DFT results

| Compound | Space group | lab value | Method | Result |
|---|---|---|---|---|
| CsCl-type cesium iodide | - | zone-centre TO phonon = 61 cm⁻¹ | r2SCAN-L | TO phonon wavenumber at the Brillouin zone centre 58.0 cm⁻¹ |
| rock-salt yttrium monosulfide | Fm-3m, No. 225 | volume = 20.65 Å³/atom (diffraction) | HSE06 | average volume per atom 20.9 Å³/atom |